First-principles data

HSE06 gives trirutile MgO₆Sb₂ a calculated lowest direct bandgap of 3.27 eV. In experiments on it, the band gap is 4.05 eV (powder, UV-vis diffuse reflectance).
PBE0 gives K2NiF4-type Ca₂O₄Si a formation enthalpy of -3.01 eV atom⁻¹. When Ca2O4Si (β (larnite), P21/c) is measured, the formation enthalpy is -2255 kJ/mol (298.15 K).
r²SCAN gives Y2Zr4C3N3 in P-3m1 a magnetization M of 0.00 Bohr magnetons per atom.
HSE06 predicts that monoclinic lithium gold tantalum oxide LiAu₂TaO₄ in C2/c has a formation enthalpy of -1.67 eV atom⁻¹.
r²SCAN gives rhombohedral MgO₄SiZn in R-3 a shear modulus of 36 GPa and a tensile modulus of 100 GPa.
PBEsol gives the (105) surface of AcCuSb2 in I4/mmm a work function of 3.94 eV.
the study of doping limits (r2SCAN, against HSE06's band edges) gives cubic lanthanum copper arsenide La₃Cu₃As₄ in I-43d a p-type doping limit above the VBM of -0.56 eV and an upper limit of the Fermi level under n-type doping, measured down from the CBM of 0.98 eV.
r²SCAN gives hexagonal zirconium tungsten boride Zr₇WB₁₆ in P6/mmm a shear modulus of 226 GPa and a tensile modulus of 522 GPa.
r²SCAN gives CuPdO2 in Pmmm an average volume per atom of 11.7 Å3/atom.
r2SCAN+rVV10 predicts that MoHg7SbP12 in P-3 has a maximum atomic magnetic moment μ_max of 1.80 Bohr magnetons, a saturation magnetic polarisation Js of 0.00 T and a lowest energy among non-FM spin configurations, referenced to FM of -5 meV per magnetic atom.
r²SCAN predicts that orthorhombic copper vanadium sulfide CuVS₃ in C222₁ has a formation enthalpy of -0.67 eV atom⁻¹.
r2SCAN+rVV10 gives cubic strontium oxide Sr₄O₃ in Pm-3m a formation enthalpy of -2.49 eV atom⁻¹.
PET-MAD corrected by r2SCAN+rVV10, by classical dynamics gives Ag5AlTe4 in P1 (element: Ag, temperature: 600, vacancies: 0) a log₁₀ of the 600 K Ag self-diffusivity D* (defect-free lattice, may be an upper limit) of -4.93 log₁₀ of cm²/s and a log₁₀ Ag-ion conductivity (or upper bound) of the defect-free crystal at 600 K from MD with a DFT-corrected potential of -0.04 S/cm.
r2SCAN, without spin-orbit coupling, over all directions gives CaMg2AsP in P2/c a me* of 0.43 mₑ.
HSE06 predicts that orthorhombic InMg₂SbTe₂ in Cmc2₁ has a calculated band gap Eg of 1.65 eV.
HSE06 gives cubic zinc tungsten nitride Zn₃WN₄ in P-43m a calculated lowest direct bandgap of 3.64 eV and a ρ of 7.40 g cm⁻³.
r2SCAN+rVV10 predicts that Na2NiPt2Si3 in P3m1 has an average volume per atom of 19.7 Å3/atom.
r²SCAN predicts that orthorhombic CuLiN₄P₂ in C222₁ has a magnetization M of 0.00 Bohr magnetons per atom.
r²SCAN gives orthorhombic AlGeHf₂Nb₃Si₂ in Pnma an average volume per atom of 17.0 Å3/atom.
HSE06 predicts that CdIn2GeN4 in I-42m has a calculated lowest direct bandgap of 1.16 eV and a bandgap calculated with spin–orbit coupling (SOC) of 1.16 eV.
r2SCAN+rVV10 gives rhombohedral Cs₂Dy₂S₃Se(01-15) in R-3m an E_surf of 0.56 J/m².
r²SCAN gives orthorhombic barium actinium oxide BaAc₂O₄ in Pnma a magnetization M of 0.00 Bohr magnetons per atom.
r2SCAN+rVV10 predicts that thiogallate-type Al₂CdSe₄ has an average volume per atom of 25.5 Å3/atom. Experiment gives it a volume of 25.20 Å³/atom (diffraction).
r²SCAN gives monoclinic scandium aluminum oxide ScAl₇O₁₂(20-1) in Pc an E_surf of 1.78 J/m².